DFT results

Fe3Sn in P6_3/mmc, No. 194 by DFT (PBEsol) -> net magnetization 1.6 μ_B/atom [measured: saturation moment per atom = 1.7 μB (single crystal, 2 K, SQUID magnetometry)]